First-principles data

Cu2SiTe3 [Cc]
functional: HSE06
E_form: -0.20 eV atom⁻¹

Zn₂GeSiAs₄ [I-4]
functional: QSGW
E_g^dir (QSGW): 1.86 eV

CaSc₄Rh₅ [P4/mmm]
functional: r2SCAN
magnetization M: 0.00 μB per atom

LuCo3Be2 [P6/mmm], (0001) surface
functional: r2SCAN
surface energy: 2.42 J m⁻²

Ba3NF3 [P21/m]
functional: HSE06
calculated lowest direct bandgap: 2.63 eV
calculated E_g (with SOC): 2.27 eV

Rb₂GeS₃ [C2/m]
functional: r2SCAN+rVV10
κ_L along a at room temperature (BTE, r2SCAN): 0.58 W/m·K
lattice contribution to the thermal conductivity along b at room temperature (Boltzmann transport, r2SCAN meta-GGA): 0.87 W/m·K
lattice thermal conductivity along the c axis at room temperature (BTE, r2SCAN): 0.54 W/m·K
r2SCAN BTE mean free path Λ_50 at 50% thermal conductivity accumulation at room temperature: 6.9 nm
lattice contribution to the thermal conductivity at room temperature (directional average, single isotope per element, r2SCAN + BTE): 0.70 W/m·K
proportion of heat-carrying phonon scattering due to four-phonon interactions in an r2SCAN BTE calculation at room temperature: 25.0 %

LaPt5 [P6/mmm]
functional: r2SCAN
mass density: 16.51 g/cm³
E_hull (compound itself excluded from the hull): -109 meV per atom
E_coh per atom: 6.22 eV atom⁻¹
density of states at the Fermi level: 0.66 per eV per atom

CaV₂O₄ [P2₁/c]
functional: r2SCAN+U
atomic volume: 10.6 Å^3/atom
experiment: CaV2O4 (Pnma): volume = 10.54 Å³/atom (diffraction)

NdBi3O4Cl4 [Pmm2]
functional: r2SCAN
shear modulus of elasticity: 32 GPa
elastic modulus: 79 GPa

D03 Mn₃Si
functional: r2SCAN
shear modulus of elasticity: 81 GPa
elastic modulus: 213 GPa

Y₂GaTe [R-3m]
functional: HSE06
E_form: -1.09 eV atom⁻¹

La₃GaO₆ [Cmc2₁], temperature: 300, mass of: Ga, mass: 300.0
functional: Boltzmann equation in r2SCAN, with Ga's mass set to 300
wave-like tunneling fraction of the lattice thermal conductivity at room temperature from the Boltzmann transport equation in r2SCAN with the mass of one element altered: 11.39 %
r2SCAN BTE 4ph share of heat-carrying phonon scattering at room temperature with mass substitution on one element: 5.3 %
mean free path above which phonons carry half of the heat at room temperature (Boltzmann transport equation, r²SCAN, altered mass for one element): 48.4 nm
BTE-calculated LTC along the a axis at room temperature using r2SCAN with one element assigned a different mass: 3.09 W/m·K
κ_l,b (300 K, BTE, r2SCAN, mass substitution on one element): 2.34 W/m·K
lattice thermal conductivity along the c axis at room temperature (BTE, r2SCAN, one element's mass modified): 3.81 W/m·K

Er₂Ti₂O₇ [Fd-3m]
functional: r2SCAN
shear modulus of elasticity: 114 GPa
elastic modulus: 290 GPa

CdZn₂O₃ [Cc]
functional: B3LYP, of the electrons alone, at long wavelengths
birefringence Δn: 0.011
optical refractive index: 2.049

Zn₂Sc₂O₅ [R3m]
functional: Boltzmann equation in r2SCAN
ratio of coherence conductivity κ_c to total lattice thermal conductivity κ_L at room temperature (BTE with the r2SCAN functional): 3.43 %
r2SCAN Boltzmann-transport lattice thermal conductivity anisotropy (highest/lowest direction) at room temperature: 1.45
minimum over directions of the r2SCAN lattice thermal conductivity (LTC) at room temperature: 8.10 W/m·K
average phonon linewidth-to-frequency ratio at room temperature from the Boltzmann transport equation with r2SCAN: 2.60 %
r2SCAN BTE lattice thermal conductivity at room temperature, averaged over x, y and z: 10.57 W/m·K

BeZnSi2P4 [I-4], temperature: 300, grain: 20, mass of: Zn, mass: 24.3
functional: Boltzmann equation in r2SCAN, with Zn's mass set to 24.3
average lattice thermal conductivity at room temperature for a grain size of 20 nm (BTE, r2SCAN, atomic mass of one element modified): 8.36 W/m·K

YFe₁₀Si₂ [C2/m]
functional: r2SCAN
largest atomic magnetic moment: 2.79 μB
saturation magnetisation μ_0M_s: 1.68 T
absolute spin polarisation at the Fermi level: 34 %
lowest energy among non-FM spin configurations, referenced to FM: 145 meV per magnetic atom
experiment: YFe10Si2 (ThMn12 type, I4/mmm): saturation moment per atom = 1.082 μB (77 K)

SrZn₂O₃ [Immm]
functional: r2SCANh
remark: without LO-TO splitting
maximum zone-center phonon frequency (no LO-TO splitting): 596 1/cm

HfVO4 [P2/c], temperature: 300
functional: Boltzmann equation in the hybrid HSE06
remark: without scattering by spins
Tr(κ_ph)/3 at room temperature at the HSE06 level: 8.18 W/m·K
lattice thermal conductivity along the least conductive direction at room temperature (BTE, HSE06): 6.04 W/m·K
anisotropy factor κ_lat(max)/κ_lat(min) at room temperature from the BTE with the HSE06 hybrid functional: 1.58

ZrNbC₂ [C2/m], spin-orbit: if heavy
functional: anisotropic Eliashberg theory in r2SCAN
superconducting transition temperature from anisotropic Eliashberg theory in r2SCAN, including any correction for spin-orbit coupling: 5.8 K

GaGeO₃ [P-31m]
functional: r2SCAN
magnetization M: 0.00 μB per atom

MgHg₂ZnS₄ [I-4]
functional: HSE06
calculated lowest direct bandgap: 1.98 eV

Cs₂PSe₅ [P-1]
functional: r2SCAN+rVV10
magnetization M: 0.00 μB per atom

(012)-oriented YWN₂ surface [Pnma]
functional: r2SCAN+rVV10
surface energy: 2.12 J m⁻²

Ti₂ZnIn [P4/mmm]
functional: r2SCAN
RMS Fermi velocity v_F,rms: 5.52 10⁵ m/s
a-axis plasma frequency: 4.00 eV
ω_p (E ∥ b): 4.00 eV
plasma energy along the c direction: 2.01 eV

In₂SeS₂ [I4₁md]
functional: r2SCAN
r2SCAN electronic dielectric constant: 4.79

Ba₃Fe₂TiO₈ [Ama2]
functional: r2SCAN+U
phonon mean free path at 50% cumulative lattice thermal conductivity at room temperature (BTE, r2SCAN+U): 30.2 nm
Γ_4ph/Γ_total of heat-carrying phonons at room temperature (r2SCAN+U, BTE): 6.0 %

Ag₃TaTe₄ [P-43m]
functional: DD-r2SCANH with spin-orbit coupling
calculated E_g: 2.04 eV

NdTeF [P4/nmm]
functional: DD-r2SCANH
remark: 4f levels left out
DD-r²SCANH direct–fundamental gap difference E_g,dir − E_g: 0.00 eV

LaMgAg [P-62m]
functional: r2SCAN
atomic volume: 26.3 Å^3/atom

ScSe₂ [C2/m]
functional: r2SCAN
highest principal lattice thermal conductivity (LTC) at room temperature from an r2SCAN phonon BTE calculation: 7.65 W/m·K
fraction of bulk lattice thermal conductivity retained at a grain size of 50 nm at room temperature (r2SCAN): 58.1 %

Ga₄SnSb₂Se [I-42m]
functional: r2SCAN
highest principal lattice thermal conductivity (LTC) at room temperature from an r2SCAN phonon BTE calculation: 10.34 W/m·K